Simulation summary

| Crystal | Symmetry | Case | experiment | Functional | Result |
|---|---|---|---|---|---|
| InKP2S7 | C2 | P = 1 GPa | InKP2S7 (C2): a = 8.751, b = 9.969, c = 6.315 Å (X-ray diffraction on a twinned crystal, on the paper's own axes); InKP2S7 (phase not stated) at ambient pressure: density 2.686 g/cm³ (single crystal, calculated from X-ray cell) | DFT-r2SCAN | unit-cell parameter a 8.729 Å; unit-cell parameter b 9.978 Å; c 6.230 Å; crystallographic density Dx 2.721 g/cc; mean distance to the closest neighbouring atom 2.201 Å; shortest K–neighbor distance in the first coordination shell 3.351 Å |
| Mo3WS7Te | Pm | - | - | r²SCAN+rVV10 | unit-cell parameter a 5.554 Å; unit-cell parameter b 3.221 Å; c 12.80 Å; crystallographic density Dx 5.973 g/cc; mean distance to the closest neighbouring atom 2.428 Å; lattice parameter β (conventional cell) 90.11 deg |
| Cu5Ta3 | P4/mmm | +1.6% isotropic strain within the (001) plane | - | DFT-r2SCAN | unit-cell parameter a 2.812 Å; c 14.28 Å; crystallographic density Dx 12.66 g/cc; mean distance to the closest neighbouring atom 2.610 Å; shortest Ta–neighbor distance in the first coordination shell 2.735 Å; longest Ta bond length in the first coordination shell 2.812 Å |
| In2Cu4TiSc | P4/mmm | P4/mmm atomic arrangement with 33% mixed pairs | - | DFT-r2SCAN | unit-cell parameter a 4.598 Å; c 6.114 Å; crystallographic density Dx 7.407 g/cc; mean distance to the closest neighbouring atom 2.724 Å |
| modified spinel zinc orthosilicate | - | +3% isotropic strain within the (001) plane | Zn2SiO4 (Imma): a = 5.74, b = 11.507, c = 8.396 Å (diffraction, on the paper's own axes); unstrained Zn2SiO4 (beta (modified spinel), Imma): density 5.34 g/cm³ | DFT-HSE06 | unit-cell parameter a 5.925 Å; unit-cell parameter b 11.87 Å; c 8.143 Å; crystallographic density Dx 5.169 g/cc; mean distance to the closest neighbouring atom 1.795 Å; shortest Si–neighbor distance in the first coordination shell 1.640 Å |
| Sn3TaSSe7 | P3m1 | +1% isotropic strain within the (0001) plane | - | r²SCAN+D3(BJ) | unit-cell parameter a 3.761 Å; c 24.60 Å; crystallographic density Dx 6.182 g/cc; mean distance to the closest neighbouring atom 2.667 Å; shortest Se–neighbor distance in the first coordination shell 2.644 Å; longest Se bond length in the first coordination shell 2.695 Å |
| AgSe | I4/m | - | - | DFT-r2SCAN | unit-cell parameter a 8.719 Å; c 5.229 Å; crystallographic density Dx 6.244 g/cc; mean distance to the closest neighbouring atom 2.549 Å; shortest Ag–neighbor distance in the first coordination shell 2.549 Å; longest Ag bond length in the first coordination shell 2.666 Å |
| SnAu2SbBi2 | Cm | at 3 GPa | - | DFT-PBEsol | unit-cell parameter a 8.217 Å; unit-cell parameter b 4.814 Å; c 8.340 Å; crystallographic density Dx 11.28 g/cc; mean distance to the closest neighbouring atom 2.865 Å; shortest Sn–neighbor distance in the first coordination shell 2.825 Å |
| Hf4BC3 | Pm-3m | - | - | DFT-r2SCAN | unit-cell parameter a 4.676 Å; crystallographic density Dx 12.36 g/cc; mean distance to the closest neighbouring atom 2.338 Å; shortest Hf–neighbor distance in the first coordination shell 2.338 Å; longest Hf bond length in the first coordination shell 2.338 Å |
| Ni2CoV3Si3 | P3m1 | - | - | DFT-r2SCAN | unit-cell parameter a 3.722 Å; c 10.04 Å; crystallographic density Dx 5.699 g/cc; mean distance to the closest neighbouring atom 2.315 Å |
| strontium metatantalate | P-31m | - | - | DFT-HSE06 | unit-cell parameter a 5.312 Å; c 5.344 Å; crystallographic density Dx 6.937 g/cc; mean distance to the closest neighbouring atom 2.050 Å; shortest O–neighbor distance in the first coordination shell 1.985 Å; longest O bond length in the first coordination shell 1.985 Å |
| scheelite-type NaO4I | - | +1% isotropic strain within the (001) plane | unstrained NaO4I (scheelite type, I41/a): a = 5.32, c = 11.93 Å; unstrained NaO4I (tetragonal, I41/a): density 4.12 g/cm³ (single crystal) | DFT-PBEsol | unit-cell parameter a 5.393 Å; c 11.64 Å; crystallographic density Dx 4.196 g/cc; mean distance to the closest neighbouring atom 1.919 Å; shortest Na–neighbor distance in the first coordination shell 2.545 Å; longest Na bond length in the first coordination shell 2.556 Å |